{"compound": "Ba6Ir2Ag", "space_group": "P-31m", "method": "r2SCAN", "cell volume per atom [Å^3/atom]": 45.0}
{"compound": "Cs3Nd2DyO6", "space_group": "C2/m", "method": "r2SCAN", "cell volume per atom [Å^3/atom]": 19.7}
{"compound": "LaFeCoSi2", "space_group": "I-4m2", "method": "r2SCAN", "cell volume per atom [Å^3/atom]": 16.4}
{"compound": "Sc4Si3", "space_group": "I-43d", "method": "r2SCAN", "cell volume per atom [Å^3/atom]": 19.6}
{"compound": "Rb3NpF6", "space_group": "P21/c", "method": "r2SCAN", "cell volume per atom [Å^3/atom]": 22.1}
{"compound": "ScPt5As", "space_group": "P4/mmm", "method": "r2SCAN", "cell volume per atom [Å^3/atom]": 16.2}
{"compound": "ScHfZr4Si4", "space_group": "P4/m", "method": "r2SCAN", "cell volume per atom [Å^3/atom]": 18.6}
{"compound": "La4SnSbO", "space_group": "Cmcm", "method": "r2SCAN+rVV10", "cell volume per atom [Å^3/atom]": 29.2}
{"compound": "LaEuCuO4", "space_group": "I4mm", "method": "r2SCAN+U", "cell volume per atom [Å^3/atom]": 13.6}
{"compound": "NbZn3Al3", "space_group": "R-3m", "method": "r2SCAN", "cell volume per atom [Å^3/atom]": 16.9}
{"compound": "Na4P3", "space_group": "Cmcm", "method": "r2SCAN", "cell volume per atom [Å^3/atom]": 21.7}
{"compound": "Hf2FePd9", "space_group": "P4/mmm", "method": "r2SCAN", "cell volume per atom [Å^3/atom]": 15.3}
{"compound": "RbAuH3", "space_group": "I4/mmm", "method": "r2SCAN", "cell volume per atom [Å^3/atom]": 16.2}
{"compound": "Y2RuGeSi", "space_group": "C2/m", "method": "r2SCAN", "cell volume per atom [Å^3/atom]": 20.3}
{"compound": "LiRaVF6", "space_group": "C2", "method": "r2SCAN+U", "cell volume per atom [Å^3/atom]": 15.4}
{"compound": "MgCoFe2Ti3(PO4)6", "space_group": "P1", "method": "r2SCAN+U", "cell volume per atom [Å^3/atom]": 12.2}
{"compound": "Y3AsTe2", "space_group": "C2/m", "method": "r2SCAN+rVV10", "cell volume per atom [Å^3/atom]": 27.5}
{"compound": "RhTi2Se4", "space_group": "C2/m", "method": "r2SCAN", "cell volume per atom [Å^3/atom]": 19.1}
{"compound": "ZrNi2", "space_group": "Fd-3m", "method": "r2SCAN", "cell volume per atom [Å^3/atom]": 13.8, "measured": "volume 13.78 Å³/atom (diffraction)"}
{"compound": "Pu2CS", "space_group": "R-3m", "method": "r2SCAN", "cell volume per atom [Å^3/atom]": 19.3}
{"compound": "La4Bi2AsN2", "space_group": "C2/m", "method": "r2SCAN+rVV10", "cell volume per atom [Å^3/atom]": 30.7}
{"compound": "ZnCrP2O7", "space_group": "P21/c", "method": "r2SCAN+U", "cell volume per atom [Å^3/atom]": 11.5}
{"compound": "C5H6Cl3GeN", "space_group": "P21/c", "method": "r2SCAN+rVV10", "cell volume per atom [Å^3/atom]": 13.8, "measured": "volume 14.31 Å³/atom (143 K, diffraction)"}
{"compound": "C14H15Cl2N3Zn", "space_group": "P-1", "method": "r2SCAN+rVV10", "cell volume per atom [Å^3/atom]": 10.7}